Calculated properties

r2SCAN predicts that KSc(C2O4)2·4H2O in I4_1/a has a ρ of 2.07 g cm⁻³, a decomposition energy (negative if stable) of 44 meV atom⁻¹ and an energy of cohesion of 4.86 eV per atom.
r2SCAN gives HfMo7 in C2/m a ρ of 10.92 g cm⁻³, a decomposition energy (negative if stable) of 26 meV atom⁻¹, an energy of cohesion of 5.76 eV per atom and an electronic DOS g(E_F) of 0.46 per eV per atom.
r2SCAN gives Gd3SiO5N in Cmc2_1 a ρ of 7.26 g cm⁻³, a decomposition energy (negative if stable) of 17 meV atom⁻¹ and an energy of cohesion of 6.82 eV per atom.
r2SCAN+rVV10 gives Mg2HgTe3 in Pnnm a ρ of 5.11 g cm⁻³, a decomposition energy (negative if stable) of 32 meV atom⁻¹ and an energy of cohesion of 2.69 eV per atom.
r2SCAN predicts that MnGaO3 in Ibca has a ρ of 5.63 g cm⁻³, a decomposition energy (negative if stable) of 10 meV atom⁻¹ and an energy of cohesion of 4.99 eV per atom.
r2SCAN+rVV10 predicts that InSCl in R3m has a ρ of 4.11 g cm⁻³, a decomposition energy (negative if stable) of 18 meV atom⁻¹ and an energy of cohesion of 3.41 eV per atom.
r2SCAN gives LuSc3Sb4 in Pm-3m a ρ of 6.30 g cm⁻³, a decomposition energy (negative if stable) of 11 meV atom⁻¹, an energy of cohesion of 4.44 eV per atom and an electronic DOS g(E_F) of 0.14 per eV per atom.
r2SCAN+U predicts that Li2CoO3 in C2/m has a ρ of 4.20 g cm⁻³ and a decomposition energy (negative if stable) of -10 meV atom⁻¹.
r2SCAN+rVV10 gives MnWSb7(BF4)7F36 in Cmm2 a ρ of 3.86 g cm⁻³, a decomposition energy (negative if stable) of 69 meV atom⁻¹ and an energy of cohesion of 4.30 eV per atom.
r2SCAN predicts that Ni6IrCu in Cmmm has a ρ of 11.28 g cm⁻³, a decomposition energy (negative if stable) of 23 meV atom⁻¹, an energy of cohesion of 4.85 eV per atom and an electronic DOS g(E_F) of 1.04 per eV per atom.
r2SCAN gives C-type Y2O3 a ρ of 5.02 g cm⁻³, a decomposition energy (negative if stable) of -550 meV atom⁻¹ and an energy of cohesion of 7.22 eV per atom. When it is measured, the density is 5.03 g/cm³ (bcc) and the cohesive energy is 7.21 eV per atom (with the zero-point motion left in, extrapolated to 0 K, from enthalpies of formation and atomisation).
r2SCAN+rVV10 gives MgGa2Se4 in C2/m a ρ of 4.54 g cm⁻³ and an energy of cohesion of 3.53 eV per atom.
r2SCAN predicts that LaLu5Mg4Ga2HfGe3O24 in C2 has a ρ of 7.08 g cm⁻³ and an energy of cohesion of 6.12 eV per atom.
r2SCAN gives W10Ge10Si9 in I4/mmm a ρ of 10.78 g cm⁻³, an energy of cohesion of 5.59 eV per atom and an electronic DOS g(E_F) of 0.17 per eV per atom.
r2SCAN predicts that Ti3TaN5 in Cmmm has a ρ of 6.94 g cm⁻³, an energy of cohesion of 6.70 eV per atom and an electronic DOS g(E_F) of 0.28 per eV per atom.
r2SCAN gives Nb7Ru6B8 in Pm a ρ of 8.98 g cm⁻³, a decomposition energy (negative if stable) of 91 meV atom⁻¹, an energy of cohesion of 6.88 eV per atom and an electronic DOS g(E_F) of 0.40 per eV per atom.
r2SCAN gives CaYZn4 in Imm2 a ρ of 5.37 g cm⁻³, a decomposition energy (negative if stable) of 6 meV atom⁻¹, an energy of cohesion of 2.39 eV per atom and an electronic DOS g(E_F) of 0.55 per eV per atom.
r2SCAN predicts that La2GaN2 in P2_1/m has a ρ of 6.77 g cm⁻³, an energy of cohesion of 5.33 eV per atom and an electronic DOS g(E_F) of 0.138 per eV per atom.
r2SCAN gives Mn11Si5 in Amm2 a ρ of 6.05 g cm⁻³, an energy of cohesion of 3.95 eV per atom and an electronic DOS g(E_F) of 0.449 per eV per atom.
r2SCAN gives ZrAlSi in Cmcm a ρ of 4.62 g cm⁻³, a decomposition energy (negative if stable) of 107 meV atom⁻¹, an energy of cohesion of 5.21 eV per atom and an electronic DOS g(E_F) of 0.42 per eV per atom.
r2SCAN predicts that Ba6Ga10Al2O23(O2) in C2 has a ρ of 4.94 g cm⁻³, a decomposition energy (negative if stable) of 29 meV atom⁻¹ and an energy of cohesion of 5.27 eV per atom.
r2SCAN gives NaSiSe2 in C2/m a ρ of 3.10 g cm⁻³, a decomposition energy (negative if stable) of -15 meV atom⁻¹ and an energy of cohesion of 3.59 eV per atom.
r2SCAN gives ZrMnSi in P-62m a ρ of 5.91 g cm⁻³, a decomposition energy (negative if stable) of 10 meV atom⁻¹, an energy of cohesion of 5.28 eV per atom and an electronic DOS g(E_F) of 0.40 per eV per atom.
r2SCAN gives V3S4 in P1 a ρ of 3.72 g cm⁻³, a decomposition energy (negative if stable) of 80 meV atom⁻¹, an energy of cohesion of 4.91 eV per atom and an electronic DOS g(E_F) of 0.20 per eV per atom.